Computed values

| crystal | space group | system | functional | remark | result | measured |
|---|---|---|---|---|---|---|
| In7GaP6As2 | Pm | neutral vacant As site (next to 2 Ga and 2 In), pure-element reservoirs, 32-atom supercell | r²SCAN+D4 | - | energy of formation 2.99 eV | - |
| Cs2ThI6 | P-3m1 | (0001) facet, film thickness 20.5 Å | r²SCAN+D4 | - | specific surface energy 0.08 J/m2 | - |
| PtPd5Ag4 | P4/mmm | - | r2SCAN | - | cell parameter a 2.803 Å; lattice parameter c 20.11 Å | - |
| Hf3Ir3Co3AlIn2 | Imm2 | - | SevenNet-0 (machine-learned potential) | - | E_f -0.62 eV atom⁻¹ | - |
| Mg3Ag12Al | P4/mmm | neutral vacant Ag site (site 4 of 5), periodic cell with 32 atoms | r²SCAN+SOC | - | density of states within about 0.4 eV of the Fermi energy 0.289 states/eV per atom | - |
| FrPbCO3F | P-6m2 | - | PBEsol | - | hole conductivity effective mass (directional harmonic mean) 0.837 mₑ; C11 54.78 GPa; C12 59.46 GPa; C13 31.16 GPa; C33 81.48 GPa | - |
| BiI2Br | P1 | - | PBEsol+D3 | doubtful: it includes the strain energy of another functional's geometry | alloy formation enthalpy from the R-3 parent compounds BiBr3 and BiI3 6.145 meV per atom | - |
| TiCr6P4 | P-6m2 | neutral H interstitial, periodic cell with 33 atoms | MS0 | - | density of states within about 0.4 eV of the Fermi energy 0.523 states/eV per atom; degree of spin polarisation around EF -13.38 %; highest spin moment of any atom 1.667 Bohr magnetons | - |
| TiCrIr6 | P-6m2 | neutral Cr on the Ir site (site 1 of 2), periodic cell with 24 atoms | r2SCAN | - | mean outward displacement of first-shell atoms from the defect site -0.002 Å; maximum change in position of a host atom 0.065 Å | - |
| Hf2PdCu2 | P4/mbm | (100) surface, 6.8 Å film | r2SCAN | - | vacuum work function 3.83 eV | - |
| LaY14Zr | P4/mmm | neutral vacant Y site (site 5 of 5), pure-element reservoirs, 32-atom supercell | HSE06 | doubtful: it includes the strain energy of another functional's geometry | energy of formation 1.61 eV | - |
| CaRhSb2 | R3m | (11-20) surface, 8.5 Å film | r2SCAN | - | specific surface energy 0.74 J/m2 | - |
| Hf2N (dihafnium nitride) | P-3m1 | (10-10) facet, film thickness 8.3 Å | TM | - | vacuum work function 3.67 eV | - |
| Mg4YCu2 | R-3m | neutral Y on the Mg site (4-fold site), pure-element reservoirs, 28-atom supercell | HSE06 | doubtful: it includes the strain energy of another functional's geometry | energy of formation 0.68 eV | - |
| MgBeSi2P4 | I-4 | - | evGW@r²SCAN | - | calculated maximum gap around the Fermi energy 2.051 eV; calculated energy gap between occupied and unoccupied states 2.051 eV | - |
| Sc5AgS8 | I-4m2 | - | DD-PBE0 | - | calculated maximum gap around the Fermi energy 2.423 eV; calculated energy gap between occupied and unoccupied states 2.423 eV | - |
| MgMn6Sn6 | P6/mmm | Si on the Sn site (site 1 of 3), dopant: Si, 16.7% | PBEsol | - | cell parameter a 5.310 Å; lattice parameter c 8.547 Å; mean distance between the dopant and its 6 nearest neighbours 2.514 Å; change in average atomic volume -4.682 % | - |
| Ca2MnI6 | P-31m | - | SOGGA | - | magnetization M 0.56 μ_B/atom | - |
| BaTi2HfO6 | Pmn21 | Y on the Ba site, site fraction 1/4 | PBEsol | - | substitution energy -0.58 eV | - |
| Co2RhNi2Al5 | Amm2 | - | r2SCAN | - | atomic volume 11.9 Å3/atom | - |
| KLi2AcBi2 | P-3m1 | (11-20) facet, film thickness 7.3 Å | PET-OMat-S (machine-learned potential) | - | specific surface energy 0.49 J/m2 | - |
| MgB7 (magnesium heptaboride) | Imma | - | HSE06 | - | calculated maximum gap around the Fermi energy 2.155 eV; calculated energy gap between occupied and unoccupied states 2.155 eV | band gap = 1.9 eV (single crystal, UV-vis spectroscopy) |
| TaPd8 | I4/mmm | (100) facet, film thickness 16.5 Å | EAM (force field) | - | specific surface energy 1.62 J/m2 | - |
| alpha-ruthenium(III) iodide | R-3 | - | PBEsol+DMFT | - | largest long-lived d-shell local moment in the paramagnetic state 0.561 Bohr magnetons; largest equal-time local magnetic moment of any d shell 1.464 Bohr magnetons; quasiparticle mass enhancement 1.581 | - |
| BaIrNiZn | R3m | (11-20) facet, film thickness 4.3 Å | r²SCAN+rVV10 | - | vacuum work function 3.54 eV | - |
| kyanite (Al2SiO5) | - | W on the Al site (site 1 of 4), site fraction 1/8 | BLYP | doubtful: it includes the strain energy of another functional's geometry | substitution energy 6.56 eV | - |
| Cd2ZnTe3 | C2 | (100) facet, film thickness 13.5 Å | HSE06 | - | mean nearest-neighbour distance 2.698 Å; film thickness (nucleus to nucleus) 11.86 Å; smallest interatomic separation 2.609 Å | - |
| MnNi5 | P-62m | (10-10) facet, film thickness 14.8 Å | MEAM (force field) | - | specific surface energy 1.87 J/m2 | - |
| Au2In | I4/mcm | - | PBEsol | - | calculated band-gap energy 0.00 eV | - |
| In3Ga2As5 | C2 | (100) facet, film thickness 18.7 Å | HSE06 | - | calculated band-gap energy 1.27 eV | - |
| Nb2WCo4Cu | Pmmm | - | PBEsol | - | atomic volume 12.5 Å3/atom | - |
| CdHgZn2Se4 | Pmm2 | neutral vacant Zn site, pure-element reservoirs, 32-atom supercell | TM | doubtful: it includes the strain energy of another functional's geometry | energy of formation 2.87 eV | - |